Calculated properties

We ran DFT-LDA on AgF6GaRb2 in P-3m1, trigonal and found that its calculated minimum direct band gap is 2.790 eV.
We ran GW (G0W0@PBEsol) on AlAs4Ga2In in Pmm2, orthorhombic and found that its calculated minimum direct band gap is 1.166 eV.
When LaAgCdSb2 in P3m1 is calculated with DD-RSH-CAM, the calculated minimum direct band gap is 0.846 eV.
When KScSe2 in R-3m, rhombohedral is calculated with HISS, the calculated minimum direct band gap is 3.638 eV.
When Al2BP3 in I-4m2, tetragonal is calculated with HSE06@PBE, the calculated minimum direct band gap is 1.809 eV.
When BiF5N2 in Immm, orthorhombic (shear strain of +2.4% between the [010] and [100] directions) is calculated with evGW0@r2SCAN, the calculated minimum direct band gap is 7.044 eV.
When SnSc2Te4 in R-3m is calculated with HSE06 hybrid DFT, the calculated minimum direct band gap is 1.267 eV.
When Cs2Ge2S2Se2Sr in C2/m, monoclinic is calculated with r2SCAN meta-GGA, the calculated minimum direct band gap is 1.120 eV.
When As4Be2GeSn in I-4, tetragonal is calculated with RS-DDH, the calculated minimum direct band gap is 1.466 eV.
We ran HSE06 hybrid DFT on BiPO4 in Cmcm (at 8 GPa) and found that its calculated minimum direct band gap is 5.581 eV.
We ran AM05 on O10Sr4Ti3 in I4/mmm, tetragonal (under biaxial strain of -1% in the (001) plane) and found that its calculated minimum direct band gap is 2.161 eV.
When AlCs2H6K in Fm-3m, cubic is calculated with DFT-LDA, the calculated minimum direct band gap is 3.224 eV.
When Al3As2InP2 in R3m, rhombohedral (6 GPa) is calculated with DD-PBE0, the calculated minimum direct band gap is 2.708 eV.
We ran DD-r2SCANH on KN3 in P4/mmm and found that its calculated minimum direct band gap is 7.133 eV.
When Br6GeRbSb in P312, trigonal (uniaxial strain ∥ [0001]: -1%) is calculated with optB88-vdW (remark: doubtful: it relaxed to a cell whose proportions differ from the given one's by over 8%), the calculated minimum direct band gap is 2.612 eV.
When Pb4SSe2Te in P4/mmm, tetragonal is calculated with AM05 (remark: doubtful: the gap is so narrow that the bands may be crossed or inverted), the calculated minimum direct band gap is 0.070 eV.
We ran PBEsol+D3 on Ga2SiTe in I-42d, tetragonal ([001] axis strained by +2%, remaining dimensions unchanged) and found that its calculated minimum direct band gap is 0.840 eV.
When Ca2HgO3 in R-3m, rhombohedral (same cell size and shape as Cd2HgO3) is calculated with HSE06 hybrid DFT, the calculated minimum direct band gap is 3.932 eV.
When α-cristobalite silica in P41212, tetragonal (uniaxial strain ∥ [001]: +1%) is calculated with AM05, the calculated minimum direct band gap is 5.705 eV. In experiments on unstrained SiO2 (P42/mnm), the optical gap is 8.75 eV (single crystal, 290 K, optical absorption threshold).
We ran HSE06 hybrid DFT on Pb2SSe2Sn2Te in Cm, monoclinic (uniaxial strain ∥ [010]: -0.8%) and found that its calculated minimum direct band gap is 0.574 eV, its strain energy per atom is 0.303 meV atom⁻¹ and its σ_uniaxial (tensile > 0) is -0.434 GPa.
We ran HSE06 hybrid DFT on I3Rb2Tl in Immm, orthorhombic and found that its calculated minimum direct band gap is 4.221 eV.
We ran SOGGA11 on Hg3Te4Zn in Amm2, orthorhombic and found that its calculated minimum direct band gap is 0.368 eV.
When Ba3In2O6 in I4/mmm, tetragonal (uniaxial strain ∥ [110]: -1%) is calculated with r2SCAN meta-GGA, the calculated minimum direct band gap is 1.978 eV.
When AlCd3O6Sc in R3m, rhombohedral (4 GPa) is calculated with HSE06 hybrid DFT, the calculated minimum direct band gap is 2.248 eV.